## IrRhNiHf (space group #47)
r2SCAN results
ω_p: 5.03 eV
rms band velocity at the Fermi level: 4.30 ×10⁵ m/s
ρ_0λ product: 9.13 ×10⁻¹⁶ Ω m²
lowest Drude plasma frequency: 4.46 eV
max. plasma freq.: 5.46 eV
ρλ along the most favorable axis: 7.26 ×10⁻¹⁶ Ω m²

## CaZr2Pd3 (space group P4/mmm)
r2SCAN results
real part of the dielectric function at 633 nm: -4.2
imaginary part of the dielectric function at 633 nm: 13

## BiCuSnS4 (space group Imma)
r2SCAN results
interband contribution to ε_2 at 3 eV: 9.6
interband contribution to ε_2 at 5 eV: 11

## PtFeMg2O6 (space group #146)
HSE06 results
largest magnitude of the magnetisation integrated over one Fe-centred atomic sphere: 3.93 μB
largest magnitude of the magnetisation integrated over one Pt-centred atomic sphere: 0.26 μB

## Ru2BaBP (space group #107)
r2SCAN results
remark: metallic, and in good metals electrons carry most of the heat
electronic thermal conductivity from the Wiedemann–Franz law at 300 K: 35 W m⁻¹ K⁻¹
B/G: 1.85
longitudinal wave speed c_L: 4.94 km/s
speed of sound (transverse waves): 2.77 km/s
mean sound speed: 3.08 km/s
Debye temperature (Θ_D): 345 K
lower limit of lattice thermal conductivity: 0.82 W m⁻¹ K⁻¹

## ZnAu2Ba3 (space group #123)
r2SCAN results
interband contribution to ε_2 at 0.5 eV: 46
interband contribution to ε_2 at 0.75 eV: 12
interband contribution to ε_2 at 1 eV: 9.1
interband contribution to ε_2 at 1.25 eV: 10
interband contribution to ε_2 at 1.5 eV: 10
interband contribution to ε_2 at 2 eV: 6.5

## C7H7N3O2S (space group #2)
r2SCAN+rVV10 results
main component V_zz of the EFG tensor at S: 20.9 ×10²¹ V/m²
EFG asymmetry parameter η at the S site: 0.51
S quadrupolar coupling constant C_Q (absolute value): 35.0 MHz
highest-frequency S NQR line: 18.2 MHz

## CaSn2O10P2 (space group #70)
r2SCAN results
bandgap pressure coefficient α_P: 38.0 meV/GPa
calculated dE_g/d ln V: -4.72 eV
calculated dE_g^dir/d ln V: -4.64 eV
bulk modulus (K): 124 GPa

## NHS2O4Cl2 (space group #14)
r2SCAN+rVV10 results
volume: 16.0 Å³/atom
observed: volume = 16.59 Å³/atom (diffraction)

## Nb2Ga3 (space group Fdd2)
r2SCAN results
real part of the dielectric function at 633 nm: 5.4
imaginary part of the dielectric function at 633 nm: 19

## Tm3Co2Ge4 (space group C2/m)
r2SCAN results
net magnetisation without the 4f contribution: 0.00 μB per formula unit

## Co4Mn3V (space group #139)
r2SCAN results
nearest-neighbour bond length d(Mn–Co): 2.47 angstrom
nearest-neighbour bond length d(V–Co): 2.47 angstrom